Simulation summary

Calculations on S2SiO6 (P2_1/c) with DFT (LDA) yield a hole mass (harmonic mean over directions) of 2.381 m_e. Calculations on Cd3Cr4O6F6 (I-43m) with DFT (r2SCAN) yield a largest spin moment on one atom of 2.960 μB. With DFT-PBEsol, we obtain for TaAs (I41md) a formation energy of -0.59 eV/atom. With r2SCAN+D3(BJ), we obtain for Al2Ge4O11 (P-1) a longest distance from O to its first shell of neighbours of 1.941 Å. Calculations on stannite CuZn2GaS4 (uniaxial strain ε = -1.5% along [001]) with PET-OMat-S (machine-learned potential) yield a volume of 19.6 Å³/atom. In experiments on unstrained CuZn2GaS4 (I-42m), the volume is 19.03 Å³/atom (299 K, diffraction). Calculations on Al4PAs3 (P3m1) with DFT-PBE (remark: without LO-TO splitting) yield a highest zone-center phonon of 421 cm-1. With PET-MAD-S 1.6 (machine-learned potential), we obtain for GaInSb2 (Cm) a bulk modulus of 47 GPa. With DFT (r2SCAN), we obtain for MgCd3S2Se2 (Amm2) a calculated band gap of 1.70 eV. Calculations on MgHgZn2Te4 (Cm) with PET-OMat-S (machine-learned potential) yield a bulk modulus of 37 GPa. Calculations on SrBiO2Cl (Cmcm) with DFT-PBEsol yield a shear modulus (Hill average) of 16.48 GPa, a Young's modulus (Hill average) of 44.04 GPa, a Poisson's ratio (Hill average) of 0.336, a longitudinal speed of sound in a polycrystal of 3.286 km/s and a transverse speed of sound in a polycrystal of 1.632 km/s. Calculations on TaSbS5 (I4mm) with DFT-PBE yield a volume of 37.6 Å³/atom. Calculations on HfF2I2 (Cmmm) (uniaxial strain ε = +1.6% along [100]) with PBE+D3(BJ) (remark: doubtful) yield an energy relative to the unstrained cell of 2.997 meV/atom. Calculations on LaZrBr2 (R3m) (+1% (0001) biaxial strain) with PBE+D3(BJ) yield a mean Fermi velocity of 0.980 10⁵ m/s, an energy relative to the unstrained cell of 1.357 meV/atom and a mean in-plane stress, positive in tension of 0.716 GPa. With DFT-PBEsol, we obtain for rhombohedral BaTiO3 (R3m) (-1.6% uniaxial strain along [0001]) a calculated smallest direct gap of 2.479 eV. In experiments on unstrained BaTiO3 (tetragonal, P4mm), the smallest direct gap is 3.13 eV (single crystal, 298 K, from k^2 extrapolation, optical absorption edge). With DFT-PBEsol, we obtain for a 2D sheet of Sb2SeTe2 (+1.5% uniaxial strain along the shortest lattice vector) (remark: doubtful) a hole mass (harmonic mean over directions) of 0.727 m_e. With DFT (LDA), we obtain for VMo4 (Fmmm) a calculated band gap of 0.00 eV. Calculations on Si3C2Ge (P3m1) (at 2 GPa) with PET-OMAD-S (machine-learned potential) yield a volume of 12.8 Å³/atom. Calculations on Ru2GeSi (P2_1) (uniaxial strain ε = +0.8% along [010]) with MACE-MPA-0 (machine-learned potential) yield an energy relative to the unstrained cell of 0.461 meV/atom and a uniaxial stress, positive in tension of 1.307 GPa. Calculations on B5N2P3 (Imm2) (+3% biaxial strain in the (010) plane) with DFT-PBEsol yield a volume of 9.6 Å³/atom. Calculations on CaIrO2S (P4/mmm) with DFT-PBE yield a density of states within about 0.2 eV of the Fermi level of 0.745 states/eV per atom. Calculations on Cs2ClBr (P4/mmm) (+1.2% (001) biaxial strain) with GW (G0W0 from LDA) yield a calculated band gap of 6.96 eV. With DFT-PBEsol, we obtain for TiMo2NbCo8 (P3m1) a density of 9.448 g/cm³, a mean distance to the nearest neighbour of 2.434 Å, a lattice constant a of 4.646 Å, a lattice constant c of 7.561 Å and a mean distance from the Mo site to its 16 nearest neighbours of 2.750 Å. Calculations on Ca2Au2Pb (P4/mbm) (+2% uniaxial strain along [110]) with MACE-MPA-0 (machine-learned potential) yield an energy relative to the unstrained cell of 1.535 meV/atom and a uniaxial stress, positive in tension of 0.953 GPa. With CHGNet 0.3.0 (machine-learned potential), we obtain for SrCo2P2 (I4/mmm) (uniaxial strain ε = +0.8% along [001]) a volume of 16.6 Å³/atom. As measured, unstrained SrCo2P2 (I4/mmm) has a volume of 16.71 Å³/atom (diffraction). Calculations on PdTe (P4_2/m) with DFT-PBEsol yield a volume of 23.6 Å³/atom. When PdTe (P63/mmc) is measured, the volume is 21.17 Å³/atom (diffraction). With vdW-DF-C09, we obtain for YCl (R-3m) a volume of 26.6 Å³/atom. Calculations on BiCl3 (C2/m) with PET-OMat-S+D3(BJ) (machine-learned potential) yield a volume of 31.3 Å³/atom. Experiment gives BiCl3 (Pna21) a volume of 27.58 Å³/atom (diffraction). Calculations on BiAlO3 (R3m) (+1.5% (0001) biaxial strain) with GLLB-SC yield a calculated smallest direct gap of 5.141 eV. Calculations on SnGeSi8C10 (R3m) with DFT-PBEsol yield a formation energy of -0.03 eV/atom. With PET-OMat-S (machine-learned potential), we obtain for Zr2Pd5Zn5 (Cm) (+1.6% biaxial (001) strain at constant perpendicular cell length) an energy relative to the unstrained cell of 7.125 meV/atom and a mean in-plane stress, positive in tension of 4.154 GPa. With PET-OMat-S (machine-learned potential), we obtain for Pb3CdSeTe3 (Pmmm) (-2.4% uniaxial strain along [010]) (remark: without LO-TO splitting) a highest zone-center phonon of 118 cm-1. Calculations on ScInN2 (R-3m) (-2.25% uniaxial strain along [0001], other dimensions held) with DFT (LDA) yield a calculated smallest direct gap of 2.860 eV.